With r2SCAN, we obtain for SrCu (R3̄m) a volume of 31.3 Å³/atom.
With r2SCAN, we obtain for ScAl₃ (R3̄m) (fixed YAl₃ cell) a mean distance to the nearest neighbour of 2.872 Å and a mean distance from the Sc site to its 12 nearest neighbours of 3.059 Å.
With r²SCAN-L, we obtain for BaPdTe (F-43m) a hole mass (harmonic mean over directions) of 0.271 m_e.
With HSE06, we obtain for Cs₂PtF₆ (Fm3̄m) a density of 4.950 g/cm³, a mean distance to the nearest neighbour of 2.236 Å, a lattice constant a of 9.171 Å and a mean distance from the F site to its first shell of neighbours of 1.943 Å. In the lab, Cs2PtF6 (Fm-3m) shows a = 9.055 Å (X-ray powder diffraction).